First-principles data

HgZnSe2 in I-42d by PBEsol -> ΔE$_{f}$ -0.43 eV/atom
hexagonal MoNi$_{5}$ in #189 by HSE06 -> minimum optical phonon frequency ω$_{min}$ at the Γ point (imaginary modes negative) 130.4 cm^-1
cubic aluminium antimonide (AlSb) in #216, +1.5% biaxial (110) strain at constant perpendicular cell length by r2SCAN -> theoretical band gap 1.45 eV; vs experiment: unstrained AlSb (F-43m): band gap 1.6 eV (300 K)
monoclinic SiGeO$_{4}$ in #15 by rigid-ion Morse (force field) -> cell volume per atom 12.9 Å3/atom
V6Al2C in Immm by LDA -> average DOS within approximately ±0.2 eV of the Fermi level 0.707 states/eV per atom
rhombohedral Al$_{7}$N$_{2}$P$_{5}$ in #160 by r2SCAN (remark: doubtful) -> lattice parameter c 63.24 angstrom
cubic vanadium(IV) carbide by GFN1-xTB (tight binding) -> cell volume per atom 8.8 Å3/atom; vs experiment: volume 9.14 Å³/atom (diffraction)
monoclinic Rb$_{2}$HfCl$_{2}$I$_{4}$ in #12 by r2SCAN -> minimum optical phonon frequency ω$_{min}$ at the Γ point (imaginary modes negative) 11.10 cm^-1
cubic ZrVW$_{4}$ in #216 by PBEsol+DMFT -> long-time d-shell moment in the paramagnet (maximum over sites) 0.359 μB, max. d-shell μ$_{inst}$ 2.013 μB, mass enhancement factor 1.141
Bi2Te3-type indium sesquitelluride by LDA -> minimum optical phonon frequency ω$_{min}$ at the Γ point (imaginary modes negative) 36.09 cm^-1
In2AlSb3 in I-4m2 by PBEsol -> cell volume per atom 32.7 Å3/atom
tetragonal Nb$_{3}$In in #123 by r2SCAN -> average DOS within approximately ±0.4 eV of the Fermi level 0.608 states/eV per atom
rhombohedral carbon (C) in #166, shear strain of +3.6% between the [1$\bar{1}$00] and [0001] directions by r2SCAN+rVV10 (remark: doubtful: the cell may not be fully relaxed) -> E$_{strained}$ − E$_{unstrained}$ -0.263 meV/atom, τ -0.140 GPa
rock-salt sodium fluoride, under biaxial strain of -1.5% in the (111) plane by HSE06 -> theoretical minimum vertical band gap 8.727 eV; vs experiment: unstrained NaF (Fm-3m): band gap 11.0 eV
rhombohedral PbGe$_{3}$Si$_{2}$N$_{8}$ in #160 by r2SCAN (remark: without LO-TO splitting) -> ω$_{max}$(Γ) 956 cm^-1
orthorhombic Mg$_{3}$CdTe$_{2}$S$_{2}$ in #35 by LDA -> ε$_{∞}$ (isotropic average) 5.655, isotropically averaged refractive index n(λ → ∞) 2.378
monoclinic Sr$_{2}$CaNi$_{3}$Si$_{6}$ in #12 by MS-PBEl -> cell volume per atom 18.8 Å3/atom
MgZn2O3 in P3m1 by PBE0 -> theoretical band gap 3.67 eV; vs experiment: MgZn2O3 (alloy, P63mc): band gap 3.99 eV (film, optical transmission)
monoclinic MgSbSe$_{2}$I in #12, +1.6% strain along [100], no Poisson relaxation by r2SCAN -> total (electronic + ionic) dielectric constant 22.3
hexagonal HgSnS$_{2}$ in #186 by LDA -> ΔE$_{f}$ -0.31 eV/atom
monoclinic vanadium diphosphide (VP$_{2}$) in #12, uniaxial strain ε = +1.6% along [001] by PET-MAD-S 1.6 (machine-learned potential) -> E$_{strained}$ − E$_{unstrained}$ 3.222 meV/atom, uniaxial stress (tension positive) 4.761 GPa
tetragonal CuMgZnAlS$_{4}$ in #82 by PBEsol -> hole effective mass (harmonic mean over directions) 0.783 m₀, G$_{VRH}$ 28.59 GPa, Hill-averaged Young's modulus 76.37 GPa, highest Γ-point phonon frequency of the simulation cell 422.8 cm^-1, mixing enthalpy with respect to I$\bar{4}$2m CuZn$_{2}$AlS$_{4}$ and I$\bar{4}$2m CuMg$_{2}$AlS$_{4}$ 1.174 meV/atom, Poisson's ratio (Voigt–Reuss–Hill average) 0.336
hexagonal Ti$_{3}$Hf in #194 by r2SCAN -> mass per unit volume 7.192 g/cc, mean nearest-neighbour distance 2.919 angstrom, length of lattice vector a 6.028 angstrom, lattice parameter c 4.726 angstrom, average bond length from Hf to its 12 closest atoms 2.991 angstrom
tetragonal KCuCl$_{2}$ in #122, under biaxial strain of +1.5% in the (001) plane by r2SCAN -> E$_{strained}$ − E$_{unstrained}$ 1.830 meV/atom, average in-plane normal stress (+ tensile, − compressive) 0.808 GPa